Simulation summary

## Ni₃P (001) (Cmcm), film 9.9 angstroms in thickness
OFR2 results
density of states within about 0.2 eV of the Fermi level: 0.619 states/eV per atom

## MgAgSn (I4/mmm), neutral B interstitial, 30-atom cell, from the pure elements
LDA results
remark: doubtful: it includes the strain energy of another functional's geometry
formation energy: 2.35 eV

## CaCuPtGe₂ (100) (I4̄m2), film 6.3 angstroms in thickness
HSE12+SOC results
work function: 3.93 eV

## MgV₃O₄F₄ (Pm), neutral point defect Vac_O (site 1 of 4), 24 atoms per supercell, pure elements as reference
MS-B86bl results
remark: doubtful: it includes the strain energy of another functional's geometry
formation energy: 5.06 eV

## Sc₂Ni₂In (100) (P4/mbm), film 7.1 angstroms in thickness
r2SCAN results
work function: 3.38 eV

## AgGaTe2 (P-4m2), Pb substituting for Ag, 1 in 8
r2SCAN results
lattice constant a: 4.377 Å
lattice constant c: 6.637 Å
mean distance from the doped site to its 4 nearest neighbours: 3.078 Å
change in volume per atom: 3.501 %

## Sb2AsS2 (C2/m), Ag substituting for Sb (3-fold site), 1 in 12
r²SCAN+D3(BJ) results
substitution energy: 1.68 eV

## NiNbO₄ (001) (C2/m), film 18.4 angstroms in thickness
HSE06 results
computed band gap: 0.00 eV

## Nb5B2As (Fmmm), neutral H interstitial, 32-atom cell
r2SCAN results
largest shift of a host atom: 0.023 Å

## Pd18Tl2In25 (R3m), far pair
HSE06 results
density of states within about 0.4 eV of the Fermi level: 0.227 states/eV per atom

## Ru₂B₃ (P6₃/mmc), point defect Hf_Ru, 1 in every 16 substituted
AM05 results
remark: doubtful: it includes the strain energy of another functional's geometry
substitution energy: 1.01 eV

## GaS (R3̄m), point defect Fe_S, 1 in every 26 substituted
HSE06 results
computed widest gap near the Fermi level: 1.796 eV
computed gap between filled and empty levels: 1.796 eV
net spin moment of the cell: 2 μB
largest spin moment on one atom: 2.961 μB
expt.: GaS (3-layer polytype, R-3m): band gap = 2.55 eV (film, room-temperature photoluminescence)